## Mg<sub>3</sub>Hg<sub>2</sub>STe<sub>4</sub> [#160], ε_[1-100] = +1%, uniaxial
GGA-PBEsol results
energy difference ΔE with respect to the unstrained lattice: 0.376 meV per atom
stress along the uniaxial loading direction (positive for tension): 0.390 GPa

## Cd<sub>4</sub>GeSiO<sub>8</sub> [#10], under biaxial strain of +1.6% in the (010) plane
GGA-PBEsol results
remark: doubtful: two programs disagree under PBEsol
hole effective mass m<sub>h</sub>* harmonically averaged over directions: 1.728 m_e

## SnGe<sub>12</sub>Si [#160]
PET-OMat-S (machine-learned potential) results
volume: 24.5 A^3/atom

## Re<sub>4</sub>Fe<sub>2</sub>PtCo<sub>3</sub> [#99]
HSE results
net magnetic moment μ: 1.18 μB per atom

## TiZr3Se6Te2 [P3m1], at 4.5 GPa
PBEsol+DMFT results
max. long-lived d moment (PM state): 0.084 μB
largest unscreened (instantaneous) d-shell local moment: 1.516 μB
quasiparticle mass enhancement: 1.062

## Ag<sub>2</sub>GeSSe<sub>2</sub> [#36]
GGA-PBEsol results
E<sub>f</sub>: -0.17 eV/atom

## La<sub>2</sub>W<sub>2</sub>C<sub>3</sub> [#12]
r²SCAN results
density of electronic states g(E) within roughly 0.2 eV on either side of the Fermi level: 0.359 states/eV per atom

## BaSiF [#166]
HSE03 results
calculated minimum direct band gap: 0.397 eV

## C<sub>5</sub>H<sub>4</sub>N<sub>2</sub>O<sub>2</sub> [#11], ε_[010] = -2%, uniaxial
PET-OMAD-S+D3(BJ) (machine-learned potential) results
volume: 9.2 A^3/atom
expt.: unstrained C5H4N2O2 (P21/m): volume = 10.17 Å³/atom (293 K, diffraction)

## C<sub>4</sub>H<sub>9</sub>PO<sub>4</sub>S [#7], ε_[001] = +1%, uniaxial
r²SCAN+D3(BJ) results
lattice parameter a: 7.101 Å
unit-cell parameter b: 5.069 Å
length of lattice vector c: 13.18 Å
mass density: 1.507 g/cm3
average nearest-neighbor distance: 1.246 Å
shortest S–X distance (X in the first shell): 1.798 Å

## Ba<sub>3</sub>Sr<sub>2</sub>CaPd<sub>3</sub>Ag<sub>3</sub> [#5]
r²SCAN results
volume: 30.5 A^3/atom

## AuVTe<sub>2</sub> [#166], at p = 15 GPa
GGA-PBEsol results
calculated VBM–CBM gap: 0.00 eV

## SrFeBi2O6 [R3], spins parallel
AM05 results
largest local spin magnetic moment μ<sub>spin</sub>: 3.532 μB

## NbPd<sub>2</sub> [#71], at p = 9 GPa
HSE results
density of electronic states g(E) within roughly 0.2 eV on either side of the Fermi level: 0.467 states/eV per atom
average Fermi velocity: 7.078 10⁵ m/s

## InAlTe<sub>2</sub> [#122]
DFT-LDA results
hole effective mass m<sub>h</sub>* harmonically averaged over directions: 0.595 m_e

## MgCuP [#129]
HSE12 results
elastic stiffness constant C<sub>13</sub>: 71.24 GPa
elastic stiffness constant C<sub>33</sub>: 164.8 GPa
elastic stiffness constant C<sub>44</sub>: 66.23 GPa
Poisson's ratio (Hill): 0.276
v<sub>L</sub> (polycrystal): 6.151 km/s
shear sound speed (polycrystalline): 3.420 km/s

## TlIrS<sub>2</sub> [#194]
HISS results
elastic stiffness constant C<sub>33</sub>: 100.4 GPa
elastic stiffness constant C<sub>44</sub>: 21.50 GPa
Poisson's ratio (Hill): 0.315
v<sub>L</sub> (polycrystal): 3.730 km/s
shear sound speed (polycrystalline): 1.937 km/s
Debye temperature (elastic): 236.9 K

## CO<sub>2</sub> (carbon dioxide) [#136], starting from the P41212 structure
DFT-LDA results
relative total energy (R-3c phase taken as zero): -3.38 meV per atom

## Sc<sub>4</sub>LiZnGa<sub>2</sub> [#123]
vdW-DF results
density of electronic states g(E) within roughly 0.2 eV on either side of the Fermi level: 0.698 states/eV per atom

## Ge5Se7 [C2/m]
r²SCAN results
E<sub>f</sub>: -0.16 eV/atom

## 1T-vanadium(IV) telluride, under biaxial strain of -3% in the (0001) plane
DFT-LDA results
density of electronic states g(E) within roughly 0.2 eV on either side of the Fermi level: 0.914 states/eV per atom
average Fermi velocity: 2.971 10⁵ m/s
largest local spin magnetic moment μ<sub>spin</sub>: 0.000 μB
energy difference ΔE with respect to the unstrained lattice: 17.69 meV per atom
mean in-plane stress (negative in compression): -3.487 GPa

## CaMg<sub>5</sub>ZnCu [#12]
r²SCAN results
volume: 22.1 A^3/atom

## FeCu<sub>12</sub>In<sub>3</sub> [#123], ε_[100] = +4.5%, uniaxial
GGA-PBEsol results
length of lattice vector c: 13.71 Å
mass density: 9.166 g/cm3
average nearest-neighbor distance: 2.562 Å
shortest Fe–X distance (X in the first shell): 2.447 Å
largest Fe–ligand distance in the first coordination shell: 2.773 Å
average lateral strain: -1.721 %

## Al<sub>2</sub>Ti<sub>2</sub>O<sub>7</sub> [#15]
r²SCAN results
volume: 11.8 A^3/atom

## Ta<sub>4</sub>Mn [#87]
r²SCAN results
volume: 16.6 A^3/atom

## scheelite-type BaMoO4 [I41/a], +3% biaxial strain in the (001) plane, other dimensions held
rSCAN results
calculated minimum direct band gap: 4.549 eV
expt.: unstrained BaMoO4 (scheelite, I41/a): optical gap = 4.3 eV (powder, solid-state synthesis at 900 C, crystallite size 154 nm, UV-Vis absorption)

## CS<sub>14</sub> [#166]
r²SCAN+D3(BJ) results
hole effective mass m<sub>h</sub>* harmonically averaged over directions: 2.543 m_e

## Zn<sub>4</sub>SSe<sub>2</sub>Te [#25]
Stillinger-Weber (force field) results
lowest zone-centre optic mode frequency (negative when imaginary): 80.50 cm^-1

## RaCr<sub>2</sub>Bi<sub>2</sub> [#139], under biaxial strain of -1% in the (110) plane
GGA-PBEsol results
calculated VBM–CBM gap: 0.00 eV

## monoclinic Hf2ReS3Se3 [Cm]
rVV10 results
density of electronic states g(E) within roughly 0.2 eV on either side of the Fermi level: 0.249 states/eV per atom

## Ag<sub>9</sub>Cu<sub>3</sub>Sn<sub>4</sub> [#6]
SevenNet-0 (machine-learned potential) results
Voigt–Reuss–Hill shear modulus: 11.53 GPa
Young's modulus (Voigt–Reuss–Hill average): 33.02 GPa
Poisson's ratio (Hill): 0.432
v<sub>L</sub> (polycrystal): 3.207 km/s
shear sound speed (polycrystalline): 1.113 km/s
Debye temperature (elastic): 143.1 K

## C<sub>6</sub>H<sub>28</sub>N<sub>6</sub>S<sub>6</sub>Sn<sub>2</sub> [#2]
r²SCAN results
lowest zone-centre optic mode frequency (negative when imaginary): 40.24 cm^-1